AM05 run on SnGeSi2O8 (Pmmm), +0.5% uniaxial strain along [010] finished: mean electron effective mass = 0.30 electron masses
revTPSS run on rock-salt HfN (Fm-3m) finished: volume = 11.5 Å³ per atom [lab value: volume = 11.53 Å³/atom (diffraction)]
PBE+D3(BJ) run on Nb2SSe2Te (P3m1), +1% biaxial strain in the (0001) plane finished: lattice constant a = 3.475 Å, lattice constant c = 12.55 Å, density = 6.371 g/cm³, mean distance to the nearest neighbour = 2.586 Å, shortest distance from Nb to its first shell of neighbours = 2.449 Å, longest distance from Nb to its first shell of neighbours = 2.608 Å
GW (G₀W₀@PBEsol) run on ordered PbHf0.5Ti0.5O3 (P4/mmm) finished: calculated band gap = 2.82 eV
PBE run on Al2SiO5 (Pnma), on the lattice of Ga2SiO5 finished: mean distance to the nearest neighbour = 1.719 Å, mean distance from the Al site to its first shell of neighbours = 1.932 Å
PBEsol run on cubic Laves phase Co2Zr finished: density of states within about 0.2 eV of the Fermi level = 1.314 states/eV per atom, largest spin moment on one atom = 0.001 μB
LDA run on Pb2ZrNbO6 (lead zirconium niobium oxide) (P4/mmm), under an applied pressure of 12 GPa finished: density of states within about 0.2 eV of the Fermi level = 0.417 states/eV per atom
PBE run on ordered In0.5Al0.5N (P3m1) (remark: doubtful) finished: static dielectric constant = 11.3
PET-OMat-S (machine-learned potential) run on intermetallic FeCoPtNi (Pmmm), -0.8% equibiaxial strain in (010) finished: energy relative to the unstrained cell = 1.159 meV/atom, mean in-plane stress, positive in tension = -1.905 GPa
PBEsol run on h-MgO (P63/mmc) finished: calculated smallest direct gap = 3.166 eV [lab value: MgO (Fm-3m): band gap = 7.8 eV (direct)]
r2SCAN run on AuHO2, atomically thin sheet, uniaxial Δa/a0 = -1.5%, with a the shortest lattice vector finished: calculated band gap = 1.77 eV
SCAN run on BiSbN2Cl2 (Cmmm) (remark: doubtful) finished: density of states within about 0.2 eV of the Fermi level = 0.242 states/eV per atom
r2SCAN run on ordered Cd0.75Zn0.25Te0.5Se0.5 (Pm) finished: hole mass (harmonic mean over directions) = 0.259 m_e
PET-OMAD-S (machine-learned potential) run on AgCs2SbCl6 double perovskite (Fm-3m), sheared by +5.4% between the [110] and [001] axes finished: energy relative to the unstrained cell = 2.335 meV/atom, shear stress = 0.471 GPa
LDA run on MoReSe4 (molybdenum rhenium selenide) (P-6m2) (remark: doubtful: it includes the strain energy of another functional's geometry) finished: formation energy = -0.42 eV per atom
PBEsol run on Ge3Si (C2/m) finished: lattice constant a = 14.75 Å, lattice constant b = 3.959 Å, lattice constant c = 6.854 Å, density = 4.609 g/cm³, mean distance to the nearest neighbour = 2.416 Å, β of the conventional cell = 117.7 °
PBE0@PBE run on ordered Mg0.5Cd0.5Se (P3m1) finished: calculated band gap = 2.94 eV
GW (G₀W₀@PBEsol) run on rhombohedral perovskite NbKO3 finished: calculated band gap = 4.15 eV
PET-OMat-S (machine-learned potential) run on Al4Ga4P5As3 (Cm) finished: formation energy = -0.47 eV per atom
PBEsol run on Fe3GaN (iron gallium nitride) (Pm-3m) finished: lattice constant a = 3.731 Å, density = 8.032 g/cm³, mean distance to the nearest neighbour = 2.020 Å [lab value: a = 3.797 Å (powder, X-ray diffraction)]
PBE run on intermetallic Mg2Pb (Fm-3m), (001) biaxial strain, ε∥ = +1.5%, ε⊥ = 0 finished: energy relative to the unstrained cell = 2.977 meV/atom, mean in-plane stress, positive in tension = 1.078 GPa
PBEsol run on CdPdAl2 (Fm-3m) finished: lowest optical phonon at the zone centre (negative if imaginary) = 54.12 cm⁻¹
PBEsol run on VSiC2 (P63mc) finished: density of states within about 0.2 eV of the Fermi level = 0.501 states/eV per atom
PBE run on Ca2SeSO6 (Pmn21), +1.2% biaxial strain in the (001) plane finished: longest distance from Se to its first shell of neighbours = 1.728 Å, strain normal to the (001) plane = -1.352 %